Ag₂Ni₃Sn₂ [C2/m] by MACE-MPA-0 (machine-learned potential) -> average volume per atom 17.7 A^3/atom
PdPt₃ [Pm3̄m] by LAK -> average volume per atom 16.0 A^3/atom
anti-CdCl2-type dicesium oxide by PET-MAD-S 1.6+D3(BJ) (machine-learned potential) (remark: doubtful: it relaxed to a cell whose proportions differ from the given one's by over 8%) -> average volume per atom 31.9 A^3/atom; vs measured: volume 33.10 Å³/atom (diffraction)
TiMo2Co2Si3 [Cmcm] by DFT-PBE -> average volume per atom 13.2 A^3/atom
NaCl-type lithium iodide by SevenNet-0 (machine-learned potential) -> average volume per atom 27.3 A^3/atom; vs measured: volume 27.00 Å³/atom (diffraction)
B1 scandium(III) nitride by DFT-PBEsol -> average volume per atom 11.1 A^3/atom; vs measured: volume 11.39 Å³/atom (diffraction)
Li₂TaNbO₆ [R3] by SevenNet-0+D3(BJ) (machine-learned potential) -> average volume per atom 10.7 A^3/atom
CaSeO₃ (calcium selenite) [Pnma] by MACE-MPA-0 (machine-learned potential) -> average volume per atom 15.0 A^3/atom
HfTiN [Pmn2₁] by DFT-PBE -> average volume per atom 14.0 A^3/atom
MgZn₃O₄ [Cm] by rigid-ion Morse (force field) -> average volume per atom 11.7 A^3/atom
GaAl₂N₃ [Cm] by MACE-MPA-0 (machine-learned potential) -> average volume per atom 11.0 A^3/atom
Zr₅AsSb₃ [P6₃/mcm] by DFT (LDA) -> average volume per atom 20.2 A^3/atom
D023 ZrAl3 [I4/mmm] by MACE-MPA-0 (machine-learned potential) -> average volume per atom 17.2 A^3/atom; vs measured: volume 17.34 Å³/atom (diffraction)
HfGeO4 [I-4m2] by PET-MAD-S 1.6+D3(BJ) (machine-learned potential) -> average volume per atom 12.2 A^3/atom; vs measured: HfGeO4 (I41/a): volume 10.34 Å³/atom (diffraction)
SrGa2H2 [P-3m1] by SevenNet-0 (machine-learned potential) -> average volume per atom 16.2 A^3/atom; vs measured: volume 15.71 Å³/atom (diffraction)
TiTaMo₂ [Imm2] by DFT-PBEsol -> average volume per atom 15.9 A^3/atom
SnGe₃O₈ [C222] by rigid-ion Morse (force field) -> average volume per atom 10.9 A^3/atom
Hf (hafnium metal) [Cmcm] by PET-MAD-S 1.6 (machine-learned potential) -> average volume per atom 22.5 A^3/atom; vs measured: Hf (P63/mmc): volume 22.38 Å³/atom (diffraction)
Sc₃In₂N₅ [C2/m] by PET-OMAD-S (machine-learned potential) -> average volume per atom 11.7 A^3/atom
HfNiGe₂ [Pmn2₁] by DFT-PBEsol -> average volume per atom 15.6 A^3/atom
alpha-tin(II) oxide by PBE+D3(BJ) -> average volume per atom 17.5 A^3/atom; vs measured: volume 17.46 Å³/atom (diffraction)
BiP₆ [P1̄] by DFT-PBEsol -> average volume per atom 18.4 A^3/atom
TiNb₃ [Fm3̄m] by DFT-PBE -> average volume per atom 17.8 A^3/atom
HfTiNbN₃ [Imm2] by PET-OMat-S (machine-learned potential) -> average volume per atom 10.9 A^3/atom
alpha-MoSi2 [I4/mmm] by PET-OMAD-S (machine-learned potential) -> average volume per atom 13.3 A^3/atom; vs measured: volume 13.42 Å³/atom (diffraction)
Sn2SiGeO8 [Immm] by DFT-PBEsol -> average volume per atom 10.4 A^3/atom
TiO₂ (titanium(IV) oxide) [P4₂/nmc] by DFT-r2SCAN -> average volume per atom 9.8 A^3/atom; vs measured: TiO2 (P42/mnm): volume 10.38 Å³/atom (diffraction)
In₂CrO₆ [P3̄1m] by PW91 -> average volume per atom 11.7 A^3/atom
rutile hafnium(IV) oxide by DFT (LDA) -> average volume per atom 12.1 A^3/atom; vs measured: HfO2 (P21/c): volume 11.53 Å³/atom (diffraction)
YCd₄SbS₃O [Pmmm] by MACE-MPA-0 (machine-learned potential) -> average volume per atom 23.8 A^3/atom
YAlSi [Cmcm] by DFT-PBEsol -> average volume per atom 19.2 A^3/atom; vs measured: volume 19.57 Å³/atom (diffraction)
GeSb₂Se₄ [R3m] by rev-vdW-DF2 -> average volume per atom 26.0 A^3/atom